First-principles data

Q: What does PBEsol give for HfPtS₄ (P2/m, no. 10) (+1.6% biaxial strain in the (001) plane, other dimensions held) (remark: doubtful: it includes the strain energy of another functional's geometry)?
A: The strain energy is 2.342 meV per atom.

Task: estimate the r2SCAN result for an isolated sheet of HfSiTe (hafnium silicon telluride) (remark: without LO-TO splitting).
Answer: top zone-centre optical mode 330 1/cm

Q: What does SevenNet-l3i5 (machine-learned potential) give for IrCoSi₄ (R3̄m, no. 166)?
A: The bulk modulus B_0 is 160 GPa.

Q: What does PBEsol give for Pt₂CuAu (Fm3̄m, no. 225)?
A: The E_form is 0.1 eV/atom.

Task: estimate the MACE-MPA-0 (machine-learned potential) result for Sr₂TiNbO₆ (P4/mmm, no. 123).
Answer: E_form -3.1 eV/atom

Task: estimate the r2SCAN result for Cs₂SnF₆ (cesium hexafluorostannate(IV)) (Fm3̄m, no. 225).
Answer: V/N 21 Å^3/atom

Q: What does LDA give for WMo₂ (P3̄m1, no. 164) (+3.6% biaxial strain in the (0001) plane)?
A: The density of states within about 0.2 eV of the Fermi energy is 0.611 states/eV per atom and the avg. Fermi velocity v_F is 6.808 10⁵ m/s.

Q: What does PET-OMat-S+D3(BJ) (machine-learned potential) give for Al₄AsSb₃ (R3m, no. 160) (+3% biaxial strain in the (0001) plane)?
A: The frequency of the lowest Γ-point optical mode (negative values denote imaginary frequencies) is 40.96 1/cm.

In experiments on PdCd (P4/mmm), the volume is 16.64 Å³/atom (diffraction).
Q: What does CHGNet 0.3.0 (machine-learned potential) give for PdCd (P6̄m2, no. 187)?
A: The V/N is 18 Å^3/atom.

Task: estimate the r2SCAN result for YScAlN₃ (Cm, no. 8) (+1% uniaxial strain along [010]).
Answer: V/N 12 Å^3/atom

Q: What does PBE give for InGaTe₂ (I222, no. 23) (+0.8% biaxial strain in the (001) plane)?
A: The V/N is 32 Å^3/atom.

Task: estimate the PET-MAD-S 1.6 (machine-learned potential) result for TiMo (Cmmm, no. 65).
Answer: V/N 16 Å^3/atom

In experiments on AuAl2 (Fm-3m), the Debye temperature is 192 K (from 197Au recoil-free fraction, Mössbauer recoil-free fraction).
Task: estimate the PBEsol result for purple plague (AuAl2) (Fm-3m).
Answer: C44 53.16 GPa, ν (Hill average) 0.338, polycrystalline longitudinal elastic wave velocity v_l 4.714 km/s, v_t (polycrystal) 2.332 km/s and Debye temperature from elastic constants 297.4 K

Task: estimate the HSE06@PBE result for NaInCl₄ (sodium tetrachloroindate) (R3̄m, no. 166).
Answer: theoretical E_gap 3.0 eV

Q: What does PBEsol give for LaBiFe₂O₆ (R32, no. 155) (at 2.5 GPa)?
A: The net spin moment is 0.6 μ_B/atom.

Task: estimate the PBEsol result for TiPtSi (Pnma, no. 62).
Answer: V/N 15 Å^3/atom

Q: What does LDA give for AgAlTe₂ (silver aluminium telluride) (Pm, no. 6) (+1.5% uniaxial strain along [100]) (remark: doubtful: the average over energy may be far from the value at the Fermi level itself, and can even change the other way)?
A: The density of states within about 0.4 eV of the Fermi energy is 0.472 states/eV per atom.

Q: What does r2SCAN give for Ni₃Ag₃Sb₂ (P4mm, no. 99) (remark: doubtful: it includes the strain energy of another functional's geometry)?
A: The E_form is 0.1 eV/atom.

Task: estimate the MS2 result for SnGe (R-3m) (-1.5% biaxial strain in the (11-20) plane).
Answer: theoretical E_gap 0.0 eV

Task: estimate the LDA+U result for LaCoO₂S (Pmm2, no. 25).
Answer: net spin moment 0.4 μ_B/atom

In the lab, Fe3Si (Fm-3m) shows an ordered moment of 2.3 μB (DO3, for Fe, B site, neutron diffraction).
Q: What does LDA give for Fe₃Si (triiron silicide) (Fm3̄m, no. 225)?
A: The density of states within about 0.2 eV of the Fermi energy is 0.809 states/eV per atom, the avg. Fermi velocity v_F is 2.393 10⁵ m/s, the spin polarization near E_F is -8.55 % and the highest spin magnetic moment among all atomic sites is 2.490 μ_B.

Task: estimate the HSE06 result for a sheet of As (+3% uniaxial strain in its plane, at right angles to a shortest lattice vector, other dimensions held).
Answer: IP 4.5 eV

Q: What does GW (G₀W₀@PBE) give for CsPbCl₃ (cesium lead trichloride) (R3m, no. 160) (-1% biaxial strain in the (0001) plane)?
A: The theoretical E_gap is 3.2 eV.

Q: What does PBEsol give for Ga₃Al₂InN₃P₃ (P31m, no. 157) (+3% biaxial strain in the (11-20) plane, other dimensions held)?
A: The theoretical E_gap is 0.0 eV.